Task: estimate the PBE0 result for natalyite (VNaSi2O6).
Answer: formation energy -2.79 eV/atom

Task: estimate the r²SCANh result for W2BiErO9 (space group Pnma) (with r2SCAN cell and atomic positions) (remark: 4f levels left out).
Answer: theoretical least direct gap 4.23 eV

Q: What does vdW-DF2 give for Ti5Si3 (space group P63/mcm)?
A: The lattice constant a is 7.563 Å and the lattice constant c is 5.216 Å.
In experiments on it, a = 7.444, c = 5.143 Å (hexagonal).

Q: What does DFT-PBEsol give for orthoferrite FeSmO3?
A: The lattice constant a is 5.631 Å, the lattice constant b is 7.608 Å and the lattice constant c is 5.312 Å.
When it is measured, a = 5.592, b = 7.706, c = 5.398 Å (diffraction, on the paper's own axes).

Task: estimate the rev-vdW-DF2 result for KH3Se2O6 (space group Pbcn).
Answer: theoretical least direct gap 4.41 eV
Experiment gives it an optical gap of 4.9 eV (single crystal, 298 K, approximate value, optical absorption edge).

Task: estimate the optB88-vdW result for Ag2GeS3 (space group Cmc21).
Answer: volume 22.8 Å³/atom
Experiment gives it a volume of 22.06 Å³/atom (diffraction).

Task: estimate the r²SCAN+rVV10 result for cubic Laves phase Rh2La.
Answer: lattice constant a 7.618 Å
Experiment gives it a = 7.647 Å (diffraction).

Task: estimate the OFR2 result for AlZr3 (space group Pm-3m).
Answer: spin moment of Zr 0.00 μB